tetragonal Ba2AsSe (I41/amd) by HSE06 => calculated electronic band gap 0.9 eV
Sr5O4Te (Cmmm) by r2SCAN => shear elastic modulus 31 GPa, Young's modulus E 81 GPa
triclinic Ca3N2 (P-1) by r2SCAN => shear elastic modulus 38 GPa, Young's modulus E 96 GPa
tetragonal InCl (I-42m), ion: Cl, by: vacancy, directions: 3 by r2SCAN+rVV10 (on a learned potential's structures, which DFT didn't relax again where its forces were small, with any size correction from that potential's own relaxations) => migration barrier Em for 3D Cl diffusion by the vacancy mechanism 0.19 eV
monoclinic HgScO2 (P2/m) by HSE06 => net spin moment 0.0 μB/atom
tetragonal KMoO(PO4)Cl (P4/nmm) by r2SCAN+U => largest site-resolved magnetic moment 0.42 μB, magnetization 0.00 T, energy of the lowest non-ferromagnetic order relative to the ferromagnetic state -2 meV per magnetic atom [lab value: KMoO(PO4)Cl (C2/m): ordered moment 0.54 μB (for Mo, 1.5 K, neutron powder diffraction)]
orthorhombic Co8Pt16BP3 (Pmm2) by r2SCAN => E_f -0.2 eV/atom
GdSi62N (R3m) by r2SCAN => E_f 0.0 eV/atom
monoclinic Gd8Ta7WO32 (C2) by r2SCAN => E_f -3.4 eV/atom
trigonal SnTe2 (P-3m1), (01-12)-oriented surface by r2SCAN => work function φ 5.4 eV
Ag2SnTe2Se (Cmc21), (201) surface by r2SCAN+rVV10 (remark: perhaps lowered by a distortion) => E_surf 0.4 J m-2
tetragonal MgIn2Te4 (I-4) by HSE06 => calculated smallest valence-to-conduction band separation at the same k-point 2.02 eV
Mg31Zn8RuO40 (P4/m), interstitial H by the study of a defect (r2SCAN, against HSE06's band edges) => defect formation energy for a midgap Fermi level, minimized over the allowed atomic chemical potentials 3.12 eV
rhombohedral KCa4P2Br3 (R-3m) by r2SCAN => net spin moment 0.0 μB/atom
tetragonal Ga2Al8As5P5 (P-4m2) by HSE06 => calculated electronic band gap 1.8 eV
orthorhombic MnFe2Al2 (Cmmm) by r2SCAN => calculated electronic band gap 0.0 eV
tetragonal MgNi2H3 (I4/mmm) by r2SCAN => shear elastic modulus 32 GPa, Young's modulus E 90 GPa
K7Na8MoC16 (Pm) by r2SCAN => E_f 0.2 eV/atom
tetragonal Y3In2 (P4/mbm) by r2SCAN => shear elastic modulus 38 GPa, Young's modulus E 95 GPa
monoclinic PbZn8Ge3O16 (P2) by r2SCAN => cell volume per atom 11 Å^3/atom
trigonal HgW2S4 (P-3m1) by r2SCAN => shear elastic modulus 25 GPa, Young's modulus E 62 GPa
trigonal Tl2WO4 (P-3m1) by DD-r2SCANH with spin-orbit coupling => calculated electronic band gap 4.9 eV
orthorhombic PbF3 (Cmme) by r2SCAN+rVV10 => net spin moment 0.0 μB/atom
monoclinic TaW3B4 (Cm), (1 1 2)-oriented surface by r2SCAN => r2SCAN molecular adsorption energy of NH3 -1.44 eV